Calculated properties

Compound  Symmetry  System  Functional  Remark  Result  experiment
La5As4Sb  I4/mmm, #139  biaxial ε∥ = +0.75%, (001) plane  DFT (r2SCAN)  -  a-axis length 4.473 angstrom; unit-cell parameter c 31.26 angstrom; crystal density 5.926 g cm⁻³; mean distance to the closest neighbouring atom 3.085 angstrom; shortest La nearest-neighbour distance 3.046 angstrom; maximum distance from La to its first-shell neighbors 3.243 angstrom  -
ZrAs2O6F2  P-3m1, #164  -1.2% uniaxial strain parallel to [0001]  HSE06+D3  -  a-axis length 5.688 angstrom; unit-cell parameter c 6.022 angstrom; crystal density 3.691 g cm⁻³; mean distance to the closest neighbouring atom 1.700 angstrom; shortest As nearest-neighbour distance 1.653 angstrom; maximum distance from As to its first-shell neighbors 1.705 angstrom  -
Sr2Ca4SeTe5  C2/m  +2% uniaxial strain along [010]  hybrid DFT (HSE06)  -  a-axis length 7.828 angstrom; cell parameter along the b axis 13.89 angstrom; unit-cell parameter c 7.823 angstrom; crystal density 4.367 g cm⁻³; mean distance to the closest neighbouring atom 3.150 angstrom; shortest Te nearest-neighbour distance 3.183 angstrom  -
Li2MnGeSe4  I-42m  spins parallel  DFT (PBEsol)  -  a-axis length 5.629 angstrom; unit-cell parameter c 11.66 angstrom; crystal density 4.112 g cm⁻³; mean distance to the closest neighbouring atom 2.423 angstrom  -
Cu-Bi compound CuBi  Pmma, #51  biaxial ε∥ = +2%, (001) plane  r2SCAN+D3(BJ)  -  a-axis length 5.215 angstrom; cell parameter along the b axis 4.291 angstrom; unit-cell parameter c 7.845 angstrom; crystal density 10.31 g cm⁻³; mean distance to the closest neighbouring atom 2.657 angstrom; shortest Cu nearest-neighbour distance 2.591 angstrom  CuBi (orthorhombic, Co2InTb type, Pmma): a = 5.189, b = 4.231, c = 7.867 Å (100 K, Pmma setting, synchrotron powder XRD, on the paper's own axes)
Mg2Al2Se5 (magnesium aluminum selenide)  P-3m1, #164  -  HSE06+D3  -  a-axis length 3.860 angstrom; unit-cell parameter c 16.13 angstrom; crystal density 3.969 g cm⁻³; mean distance to the closest neighbouring atom 2.451 angstrom; shortest Se nearest-neighbour distance 2.282 angstrom; maximum distance from Se to its first-shell neighbors 2.732 angstrom  a = 3.88 Å
SiSb4Te7  P-3m1  -  r2SCAN+rVV10  -  a-axis length 4.252 angstrom; unit-cell parameter c 24.11 angstrom; crystal density 6.194 g cm⁻³; mean distance to the closest neighbouring atom 2.993 angstrom  -
Zr-Ir-Al-Ga compound Zr2Ir2Al3Ga  Cm, #8  biaxial ε∥ = +3%, (010) plane  DFT (r2SCAN)  -  a-axis length 10.01 angstrom; cell parameter along the b axis 4.048 angstrom; unit-cell parameter c 6.860 angstrom; crystal density 8.573 g cm⁻³; mean distance to the closest neighbouring atom 2.619 angstrom; shortest Ga nearest-neighbour distance 2.581 angstrom  -
In4SbSe3  I4/mmm  -  DFT (r2SCAN)  -  a-axis length 5.926 angstrom; unit-cell parameter c 11.77 angstrom; crystal density 6.572 g cm⁻³; mean distance to the closest neighbouring atom 2.927 angstrom; shortest Se nearest-neighbour distance 2.893 angstrom; maximum distance from Se to its first-shell neighbors 2.963 angstrom  -
SmInTeSe  R3m, #160  -  DFT (PBEsol)  -  a-axis length 4.315 angstrom; unit-cell parameter c 22.30 angstrom; crystal density 6.533 g cm⁻³; mean distance to the closest neighbouring atom 3.047 angstrom  -
calcium magnesium oxide  Pmmn, #59  -  hybrid DFT (HSE06)  -  a-axis length 3.148 angstrom; cell parameter along the b axis 4.605 angstrom; unit-cell parameter c 6.402 angstrom; crystal density 3.449 g cm⁻³; mean distance to the closest neighbouring atom 2.173 angstrom  -
NpSi (neptunium silicide)  P2_1/m, #11  -  DFT (PBEsol)  doubtful: this method may have relaxed the cell to another structure than the given one  a-axis length 4.821 angstrom; cell parameter along the b axis 3.584 angstrom; unit-cell parameter c 8.589 angstrom; crystal density 11.86 g cm⁻³; mean distance to the closest neighbouring atom 2.632 angstrom; shortest Np nearest-neighbour distance 2.842 angstrom  -
InAlPAs  Pmm2, #25  -  DFT (PBEsol)  -  a-axis length 4.068 angstrom; cell parameter along the b axis 4.094 angstrom; unit-cell parameter c 5.771 angstrom; crystal density 4.280 g cm⁻³; mean distance to the closest neighbouring atom 2.451 angstrom; shortest In nearest-neighbour distance 2.544 angstrom  -
Cs4Mg2Cd2Sb3As  Fmm2, #42  2 GPa  DFT (r2SCAN)  -  a-axis length 9.505 angstrom; cell parameter along the b axis 9.541 angstrom; unit-cell parameter c 17.39 angstrom; crystal density 5.246 g cm⁻³; mean distance to the closest neighbouring atom 3.108 angstrom; shortest Sb nearest-neighbour distance 2.897 angstrom  -
Gd2RuIn  P63cm  -  PBE+U  -  a-axis length 8.369 angstrom; unit-cell parameter c 9.566 angstrom  -
ZnSbAs  P3m1, #156  biaxial ε∥ = -4.5%, (0001) plane  DFT (r2SCAN)  -  a-axis length 3.701 angstrom; unit-cell parameter c 5.193 angstrom; crystal density 7.063 g cm⁻³; mean distance to the closest neighbouring atom 2.665 angstrom; shortest Sb nearest-neighbour distance 2.789 angstrom; maximum distance from Sb to its first-shell neighbors 2.870 angstrom  -